Calculated properties

| crystal | space group | case | experiment | method | mean atomic volume [Å^3/atom] |
|---|---|---|---|---|---|
| Pb2SSe | P4/mmm | - | - | BLYP | 30.5 |
| hexagonal GaTe | P63/mmc | - | GaTe (C2/m): volume = 29.94 Å³/atom (diffraction) | LDA | 28.8 |
| tetragonal LaNbO4 | #115 | - | LaNbO4 (C2/c): volume = 13.85 Å³/atom (diffraction) | LDA | 12.2 |
| monoclinic PtNi3Ge2Si2 | #6 | - | - | SevenNet-l3i5 (machine-learned potential) | 13.7 |
| monoclinic SiO2 | #5 | +2% biaxial strain in the (001) plane | unstrained SiO2 (P3221): volume = 12.56 Å³/atom (diffraction) | CHGNet 0.3.0+D3(BJ) (machine-learned potential) | 17.5 |
| orthorhombic CrCS | #31 | -0.8% biaxial strain in the (001) plane | - | PBEsol | 10.6 |
| orthorhombic PdS2 | #61 | -0.5% biaxial strain in the (001) plane | unstrained PdS2 (Pbca): volume = 18.99 Å³/atom (diffraction) | rev-vdW-DF2 | 19.0 |
| monoclinic TiPtPd2Si4 | #6 | - | - | PBEsol | 14.6 |
| Sc5AlN6 | C2/m | - | - | MACE-MPA-0 (machine-learned potential) | 11.0 |
| K2NiF4-type Ba2RuO4 | I4/mmm | -2% uniaxial strain along [100] | - | MACE-MPA-0 (machine-learned potential) | 15.8 |
| MnP-type CrP | Pnma | -1.5% biaxial strain in the (100) plane | unstrained CrP (Pnma): volume = 12.47 Å³/atom (diffraction) | PBE | 11.9 |
| Sr2TiSnO6 | Pmm2 | - | - | PBE | 13.1 |